## tetragonal ScAgTe2 (P-4m2, tetragonal)
M06-2X results
computed lowest direct bandgap: 5.091 eV

## triclinic Ga4In2NP4As (P1, triclinic), -0.5% isotropic strain within the (100) plane
HSE06 results
computed lowest direct bandgap: 1.089 eV
E_strained − E_unstrained: 0.516 meV per atom
mean in-plane stress σ_∥ (positive = tensile): -0.808 GPa

## monoclinic SbInSe3 (P21/m, monoclinic), lattice fixed to that of SbInS3
HSE03 results
computed lowest direct bandgap: 1.126 eV
lab value: unstrained SbInSe3 (Pnma): band gap 0.92 eV (optical measurement)

## trigonal AlGaInN3 (P3m1, trigonal)
N12 results
computed lowest direct bandgap: 1.035 eV

## trigonal BiCdTlCl6 (P312, trigonal)
evGW0@PBEsol results
computed lowest direct bandgap: 5.476 eV

## Na2La2SSe3 (P3m1)
DD-r2SCANH results
computed lowest direct bandgap: 3.759 eV

## triclinic AlPS3Se (P1, triclinic), -0.8% isotropic strain within the (001) plane
WC results
computed lowest direct bandgap: 2.005 eV

## AlBN2 (P-4m2), at 7.5 GPa
PBEsol results
computed lowest direct bandgap: 2.952 eV

## NaSnAs (P63mc)
HSE06+D3(BJ) results
computed lowest direct bandgap: 1.045 eV
lab value: smallest direct gap 0.76 eV (powder, diffuse reflectance)

## triclinic Hf2SSe3 (P-1, triclinic)
HSE06 results
computed lowest direct bandgap: 1.190 eV
lab value: Hf2SSe3 (alloy, P-3m1): band gap 1.35 eV (300 K, optical absorption edge)

## InAlPAs (Pmm2), +1.5% uniaxial strain along [001]
evGW0@r2SCAN results
computed lowest direct bandgap: 1.708 eV

## PbNb2O6 (C2/m)
HSE06 results
computed lowest direct bandgap: 4.177 eV

## SrMg4S5 (C2/m)
HSE06 results
computed lowest direct bandgap: 4.124 eV

## tetragonal Ga2ZnSiN4 (I-42m, tetragonal), lattice fixed to that of ZnGa2GeN4
HSE06 results
computed lowest direct bandgap: 3.583 eV

## tetragonal silicon ditelluride (I-42d, tetragonal)
LC-ωPBE results
computed lowest direct bandgap: 6.590 eV

## trigonal Al3InSc2N6 (P-3m1, trigonal)
HSE06 results
computed lowest direct bandgap: 3.212 eV